First-principles data

AgAuTe$_2$ (C2/m, monoclinic) by r2SCAN (remark: without LO-TO splitting) → ω$_{max}$(Γ) 170 cm-1
BaMgAu (P4/nmm, tetragonal) by PBEsol → min. optical phonon freq. at Γ (imag. as negative) 48.43 cm-1, e-ph resistivity at room temperature (I ∥ ab) 26.38 μΩ-cm, electron-phonon coupling parameter 0.522, electronic MFP λ$_e$ (T = 300 K) 5.218 nm
MnFeZn$_2$ (Fm$\bar{3}$m, cubic) by r2SCAN → ρ 7.512 g/cc, mean distance to the closest neighbouring atom 2.588 Å, lattice parameter a 5.977 Å, ⟨d$_{NN}$⟩ (Zn site, 8-fold coordination) 2.588 Å
PdNO2F6 (Cmmm), at 1.5 GPa by HSE06+D3(BJ) → largest single-site spin moment (m$_{max}$) 0.479 μ_B
SrCa$_2$In$_2$As$_4$ (C2/m, monoclinic) by r2SCAN (remark: doubtful) → hole effective mass (harmonic mean over directions) 0.293 m0
Ti$_4$CAs$_2$N (P$\bar{3}$m1, trigonal) by PBEsol → resistivity ρ at 300 K 39.2 μΩ-cm
Cs$_2$KMoF$_6$ (Fm$\bar{3}$m, cubic) by HSE06 → E$_f$ -2.83 eV/atom
CaHgO2 (R-3m), +1.5% uniaxial strain along [11-20] by LDA → calculated minimum vertical band gap 2.868 eV
Zr$_4$TiGa (P4/mmm, tetragonal) by PBEsol+DMFT → largest screened d-shell local moment in the paramagnetic phase 0.236 μ_B, largest equal-time local magnetic moment of any d shell 1.663 μ_B, quasiparticle mass enhancement 1/Z 1.061
BeCd$_2$S$_3$ (P3m1, trigonal) by HSE06 → calculated minimum vertical band gap 2.531 eV
awaruite (Ni$_3$Fe), -3% [110] uniaxial strain by r2SCAN → electronic density of states near the Fermi level (within about 0.2 eV) 0.585 states/eV per atom, mean magnitude of the group velocity on the Fermi surface 3.867 10⁵ m/s, spin polarization near E$_F$ -55.29 %, largest single-site spin moment (m$_{max}$) 3.192 μ_B, energy relative to the unstrained structure 10.22 meV per atom, tension-positive uniaxial stress -10.39 GPa; vs lab value: unstrained Ni3Fe (Pm-3m): ordered moment = 2.75 μB (for Fe, neutron diffraction)
Hf$_2$ZrCuN (P4/mmm, tetragonal) by PBEsol → basal-plane resistivity scaling figure of merit (ρ$_{0λ}$) 14.59 10⁻¹⁶ Ω m², ρ$_{0λ}$ along c 12.93 10⁻¹⁶ Ω m², ν$_H$ 0.266, aggregate compressional wave velocity V$_P$ 5.222 km/s, transverse wave speed c$_T$ in a polycrystalline solid 2.949 km/s, Θ$_D$ (elastic) 384.7 K
NiSbO$_2$ (C222$_1$, orthorhombic), uniaxial ε_[100] = +3%, ε$_⊥$ = 0 by r2SCAN → net magnetization 0.26 Bohr magnetons per atom
Ga5N2As3 (Imm2) by PET-MAD-S 1.6 (machine-learned potential) (remark: without LO-TO splitting) → ω$_{max}$(Γ) 613 cm-1
L12 Fe$_3$Ga by PBEsol → E$_f$ -0.14 eV/atom
TiNbMoPt (F$\bar{4}$3m, cubic), cell parameters taken from TiNbMoCo by HSE06 (remark: without LO-TO splitting) → ω$_{max}$(Γ) 253 cm-1
Cu$_3$Ir$_4$Ga$_2$ (P$\bar{3}$m1, trigonal) by MACE-MPA-0 (machine-learned potential) → G$_H$ 62.09 GPa, VRH Young's modulus 170.2 GPa, second-order elastic constant C$_{11}$ 347.5 GPa, second-order elastic constant C$_{12}$ 183.4 GPa, second-order elastic constant C$_{13}$ 145.2 GPa, second-order elastic constant C$_{33}$ 336.8 GPa
MgV$_2$S$_4$ (C2/m, monoclinic), cell parameters taken from MgV$_2$Se$_4$ by r2SCAN → calculated energy band gap 0.41 eV
BaRhAsO6 (P312), on the lattice of BaRhSbO6 by HISS → largest single-site spin moment (m$_{max}$) 1.123 μ_B
Sb$_2$SiO$_5$ (Cmc2$_1$, orthorhombic) by HSE06 (remark: doubtful: it relaxed to a cell whose proportions differ from the given one's by over 8%) → min. optical phonon freq. at Γ (imag. as negative) 47.05 cm-1
argutite (germanium dioxide), [001], [100] shear strain component = +1.5% by rigid-ion Morse (force field) → energy relative to the unstrained structure 1.115 meV per atom, shear component of the stress tensor 2.533 GPa
MnCo$_3$B$_2$ (Fmm2, orthorhombic) by r2SCAN → lattice parameter a 4.193 Å, length of lattice vector b 7.172 Å, cell parameter along the c axis 7.079 Å, ρ 7.905 g/cc, mean distance to the closest neighbouring atom 2.124 Å, mean interatomic distance between manganese and its 15 nearest neighbouring atoms 2.482 Å
tetragonal perovskite potassium niobate, +2% [001] uniaxial strain by HSE06 → min. optical phonon freq. at Γ (imag. as negative) -68.53 cm-1
H$_4$PbNCl$_3$ (R3, rhombohedral), pressure: 8 GPa by GW (G0W0 from PBE) → calculated minimum vertical band gap 3.670 eV
Zn$_2$AlNO$_2$ (Cmc2$_1$, orthorhombic) by PBEsol → B$_0$ 158 GPa
YSc$_2$In$_3$Te$_4$S$_2$ (C2, monoclinic) by PBEsol → volume 27.8 Å^3/atom
CsTaOI$_3$Br (P1, triclinic) by HSE06+D3(BJ) → min. optical phonon freq. at Γ (imag. as negative) 38.98 cm-1
Ba$_3$Fe$_2$PbSe$_9$ (P$\bar{3}$m1, trigonal) by LDA → net magnetization 0.38 Bohr magnetons per atom
Lu$_3$BiO$_4$Br$_4$ (I4mm, tetragonal) by PBEsol (remark: doubtful: it includes the strain energy of another functional's geometry) → E$_f$ -2.54 eV/atom
Ca$_2$Pd$_3$Si (R$\bar{3}$m, rhombohedral), +2% (11$\bar{2}$0) biaxial strain by r2SCAN → out-of-plane strain ε$_⊥$ for the (11$\bar{2}$0) orientation -1.371 %
In$_3$AlAs$_2$Sb$_2$ (Pmm2, orthorhombic), +3% [010] uniaxial strain by PBEsol → min. optical phonon freq. at Γ (imag. as negative) 35.61 cm-1
LaTaN$_2$O (Pmc2$_1$, orthorhombic) by PBEsol (remark: doubtful) → hole effective mass (harmonic mean over directions) 1.482 m0